NbCo2Si (space group Fm-3m)
functional: r2SCAN
volume: 12.6 Å³ per atom

AlZnON (space group Pmc21)
functional: r2SCAN
volume: 11.0 Å³ per atom

V8In7CoO28 (space group P1)
functional: r²SCAN+U
volume: 13.3 Å³ per atom

wolframite-type WMgO4 (space group P2/c)
functional: r²SCAN+rVV10
volume: 10.8 Å³ per atom
experiment: volume 11.00 Å³/atom (diffraction)

Zn2GaPN4 (space group Pmn21)
functional: r²SCAN+rVV10
volume: 10.5 Å³ per atom

Sr4Mg4HgCo3(PO4)8 (space group P1)
functional: r²SCANh
volume: 11.9 Å³ per atom

Sr2BN2F (space group Pnma)
functional: HSE06
volume: 16.4 Å³ per atom
experiment: volume 16.40 Å³/atom (diffraction)

Zr5Ba2O9 (space group P4/mmm)
functional: r2SCAN
volume: 14.8 Å³ per atom

FeV2Si (space group Ama2)
functional: r2SCAN
volume: 12.1 Å³ per atom

Lu2CaO4 (space group Cmcm)
functional: r2SCAN
volume: 13.3 Å³ per atom
experiment: Lu2CaO4 (Pnma): volume 13.29 Å³/atom (diffraction)

In2SrO4 (space group Fd-3m)
functional: r2SCAN
volume: 15.2 Å³ per atom
experiment: In2SrO4 (Pnma): volume 13.10 Å³/atom (diffraction)

MgBa2Br6 (space group P21/c)
functional: r²SCAN+rVV10
volume: 32.0 Å³ per atom